Calculations on a Sc$_{3}$MgIn(001) slab (Cmcm) with r²SCAN yield an E$_{vac}$ − E$_{F}$ of 3.64 eV.
Calculations on an Y$_{2}$Hf$_{2}$N$_{3}$(01$\bar{1}$5) slab (R$\bar{3}$m) with r²SCAN+rVV10 yield a surface energy of 1.47 J m-2.
With r²SCAN, we obtain for a Cu$_{8}$In$_{7}$VSe$_{8}$S$_{8}$(11$\bar{1}$) slab (C2) a surface energy of 0.51 J m-2.
Calculations on NaCu$_{3}$Sb$_{2}$ (R$\bar{3}$m) with r²SCAN yield a shear modulus G of 21 GPa and an E of 56 GPa.
With r²SCAN, we obtain for the (151) surface of Mg3Au2Zn (Cmmm) a surface energy of 0.91 J m-2.
Calculations on Y$_{5}$W$_{2}$O$_{12}$ (C2/m) with r²SCAN+rVV10 yield a shear modulus G of 80 GPa and an E of 208 GPa.
Calculations on a neutral Se vacancy in CuZnGaSe3 (Cm) (Se-rich) with HSE yield a ΔE$_{f}$ of 2.72 eV.
Calculations on Li$_{2}$SrMg$_{10}$ (Fmmm) with r²SCAN yield a shear modulus G of 15 GPa and an E of 39 GPa.
With GGA-PBEsol, we obtain for Ta$_{44}$MnB$_{90}$ (C2/m) a volumetric mass density of 12.27 g/cm³, an energy above the lowest-energy combination of other phases of 37 meV atom⁻¹ and a DOS at E$_{F}$ of 0.31 per eV per atom.
Calculations on a CsBiSiS$_{4}$(010) slab (P2$_{1}$/c) with r²SCAN yield a surface energy of 0.19 J m-2.
With r²SCAN, we obtain for Ti5MnCo6 (Cmmm) a formation energy of -0.40 eV/atom.
With r²SCAN, we obtain for a dilute Tl solute in hR24-WB3 (R-3m) a ΔH$_{sol}$(Tl) of 7.53 eV, a thallium solution energy E$_{sol}$ at saturation of 7.53 eV and a V(cell with one Tl solute) − V(pristine cell) of 10.1 Å^3.
With r²SCAN+rVV10, we obtain for a BaGa$_{2}$As$_{2}$(121) slab (P2$_{1}$/c) a semilocal IP of 4.04 eV and an electron affinity (semilocal DFT) of 2.55 eV.
Calculations on CaFeF$_{5}$ (P2$_{1}$/c) with r²SCAN+U yield an incompressibility of 56 GPa.
Calculations on Zr$_{3}$C$_{2}$ (R$\bar{3}$m) with r²SCAN, for its lowest face yield a specific surface energy of 1.35 J m-2 and a work function Φ of 3.58 eV.
Calculations on Hf$_{4}$CN$_{2}$ (C2/c) with r²SCAN yield a net magnetization of 0.00 μ_B/atom.
With r²SCAN+D4, we obtain for As$_{4}$Se$_{3}$ (R$\bar{3}$m) an incompressibility of 38 GPa.
With HSE, we obtain for CsDySe2 (R-3m) (remark: 4f levels left out) a calculated lowest direct bandgap of 3.39 eV and a bandgap calculated with spin–orbit coupling (SOC) of 2.46 eV.
With r²SCAN, we obtain for Eu$_{2}$RuH$_{6}$ (Fm$\bar{3}$m) a max. atomic moment of 6.74 Bohr magnetons, a magnetisation μ$_{0M}$ of 1.57 T and a FM stabilisation energy against the most favourable competing order of 16 meV per magnetic atom.
Calculations on Ir2BeGa (Fm-3m) (element: Be) with r²SCAN, harmonic yield a one-dimensional root-mean-square displacement of beryllium at 298 K from r2SCAN of 0.095 Å.
Calculations on CuHg$_{2}$GaSe$_{4}$ (I$\bar{4}$2m) with GGA-PBEsol yield a net magnetization of 0.00 μ_B/atom.
With G0W0 with spin-orbit coupling, we obtain for ZrW$_{2}$O$_{8}$ (C2/m) a calculated energy gap of 5.22 eV. When ZrW2O8 (P213) is measured, the optical gap is 4.0 eV (at an unstated temperature).
With r²SCAN, we obtain for GdCo2Si2 (I4/mmm) an incompressibility of 151 GPa.
Calculations on NeY$_{4}$Hf$_{4}$N$_{7}$ (R3m) (without spin polarization) with r²SCAN yield a V/N of 13.5 Å³ per atom.